DFT results

With MACE-MPA-0 (machine-learned potential), we obtain for orthorhombic AuYSSe (Cmm2, orthorhombic) a bulk modulus of 60 GPa.

With optB88-vdW, we obtain for ScNi5Al4 (P4/mmm) a density of states within about 0.2 eV of the Fermi level of 0.509 states/eV per atom.

Calculations on rhombohedral AlCu2Ba (R-3m, rhombohedral) (uniaxial [0001] strain of +1.5%) with PET-MAD-S 1.6 (machine-learned potential) yield a lowest optical phonon at the zone centre (negative if imaginary) of 51.10 cm⁻¹.

Calculations on orthorhombic HfNa2Cs2Te4 (C222, orthorhombic) with HSE06 hybrid DFT yield a calculated band gap of 2.90 eV.

Calculations on Hf3Ru2Au (P4/mmm) with r²SCAN+rVV10 yield a formation energy of -0.71 eV per atom.

Calculations on monoclinic BiCdInBr2Cl4 (C2, monoclinic) with r2SCAN meta-GGA yield a mean electron effective mass of 0.99 electron masses.

With HSE06 hybrid DFT, we obtain for orthorhombic W3Ta2Nb (Cmm2, orthorhombic) a formation energy of -0.02 eV per atom.

Calculations on trigonal GaIn2Te3 (P-3m1, trigonal) with optB86b-vdW yield a density of states within about 0.2 eV of the Fermi level of 0.399 states/eV per atom.

With HSE06 hybrid DFT, we obtain for tetragonal InLu5 (P4/mmm, tetragonal) a bulk modulus of 45 GPa.

Calculations on tetragonal Ca2Li2AsP (P-4m2, tetragonal) with r²SCAN+D3(BJ) (remark: doubtful) yield a hole mass (harmonic mean over directions) of 2.056 m_e.

Calculations on rhombohedral Ga3In2As2Sb3 (R3m, rhombohedral) with SevenNet-0 (machine-learned potential) yield a formation energy of -0.17 eV per atom.

Calculations on trigonal GeSiC (P3m1, trigonal) with HSE06 hybrid DFT yield a density of states within about 0.2 eV of the Fermi level of 0.144 states/eV per atom.

With DFT (PBEsol), we obtain for monoclinic Mg2CsCl5 (C2, monoclinic) a shear modulus (Hill average) of 3.05 GPa, a Young's modulus (Hill average) of 7.78 GPa, a highest zone-centre vibration of the computed cell of 420.0 cm⁻¹, a Poisson's ratio (Hill average) of 0.277, a longitudinal speed of sound in a polycrystal of 2.052 km/s and a transverse speed of sound in a polycrystal of 1.140 km/s.

With PET-MAD-S 1.6 (machine-learned potential), we obtain for rhombohedral AlGa2InSb4 (R3m, rhombohedral) a formation energy of -0.23 eV per atom.

With DFT (PBEsol), we obtain for rhombohedral MnZnF6 (R-3, rhombohedral) a volume of 11.9 Å³ per atom.

With r²SCAN+rVV10, we obtain for trigonal W3Ru2CN4 (P3m1, trigonal) a net magnetic moment of 0.14 μB per atom.

Calculations on tetragonal V2LaSi2C (P4/mmm, tetragonal) (using the LaMo2Si2C cell parameters) with rVV10 yield a density of states within about 0.2 eV of the Fermi level of 0.778 states/eV per atom.

With r2SCAN meta-GGA, we obtain for rhombohedral Ga2LiSc (R-3m, rhombohedral) (using the ScCuGa2 cell parameters) a density of states within about 0.2 eV of the Fermi level of 0.347 states/eV per atom, a mean Fermi velocity of 5.634 10⁵ m/s, a Drude plasma energy (mean over directions) of 4.376 eV, a Drude plasma energy (in the basal plane) of 4.353 eV, a Drude plasma energy (along c) of 4.422 eV and a resistivity times mean free path, ρλ (mean over directions) of 15.99 10⁻¹⁶ Ω m².

With DFT (PBEsol), we obtain for tetragonal SnHfTe4 (I-4, tetragonal) a bulk modulus of 15 GPa.

Calculations on orthorhombic Nb2Hf2CN3 (Pmmm, orthorhombic) with DFT (PBEsol) yield a formation energy of -1.39 eV per atom.

Calculations on HfTiAu2 (P4mm) with PET-OMat-S (machine-learned potential) yield a lowest optical phonon at the zone centre (negative if imaginary) of 92.28 cm⁻¹.

With DFT (PBEsol), we obtain for tetragonal Ni2Nb (I4/mmm, tetragonal) a formation energy of -0.27 eV per atom.

Calculations on LaTiNiAs2 (I-4m2) with DFT (PBEsol) (remark: without LO-TO splitting) yield a highest zone-center phonon frequency of 319 cm⁻¹.

Calculations on Cs2InAs (Amm2) with DFT (PBEsol) yield an elastic Debye temperature of 94.91 K.

Calculations on vanadium aluminum carbide MAX phase (uniaxial [1-100] strain of +1.5%) with DFT (PBEsol) yield a density of states within about 0.2 eV of the Fermi level of 0.557 states/eV per atom, an energy relative to the unstrained cell of 2.613 meV/atom and a uniaxial stress, positive in tension of 4.717 GPa.

Calculations on orthorhombic Lu2LiO3H (Immm, orthorhombic) (using the LiLa2O3H cell parameters) with PBEsol+U yield a calculated smallest direct gap of 2.797 eV.

With PBEsol+DMFT, we obtain for VSb2 (I4/mcm) (-1% biaxial strain in the (110) plane) a largest lasting moment of a d shell in the paramagnet of 0.445 μB, a largest instantaneous moment of a d shell of 1.928 μB and a mass enhancement of the quasiparticles of 1.368.

Calculations on LiCuGa2Se4 (I-4) with PET-MAD-S 1.6 (machine-learned potential) yield a shear modulus (Hill average) of 23.78 GPa, a Young's modulus (Hill average) of 61.63 GPa, an elastic constant C11 of 70.19 GPa, an elastic constant C12 of 38.68 GPa, an elastic constant C13 of 41.07 GPa and an elastic constant C33 of 70.62 GPa.

Calculations on monoclinic AlGa2AsS3 (Cm, monoclinic) with DFT-LDA yield a volume of 21.4 Å³ per atom.

With DFT (PBEsol), we obtain for orthorhombic CuRuY (Imma, orthorhombic) ((001) plane strained biaxially by +2%) a density of states within about 0.2 eV of the Fermi level of 0.707 states/eV per atom, an energy relative to the unstrained cell of 7.552 meV/atom and a mean in-plane stress, positive in tension of 3.417 GPa.

Calculations on Pd5Ni (P4/mmm) with HSE06 hybrid DFT (remark: doubtful: the run may have ended in a false, metastable or unconverged electronic or spin state) yield a density of states within about 0.2 eV of the Fermi level of 0.467 states/eV per atom, a spin polarisation near the Fermi level of -62.26 % and a largest spin moment on one atom of 1.395 μB.

With r2SCAN meta-GGA, we obtain for fluorite-type lutetium dihydride a volume of 10.4 Å³ per atom. In experiments on it, the volume is 10.62 Å³/atom (diffraction).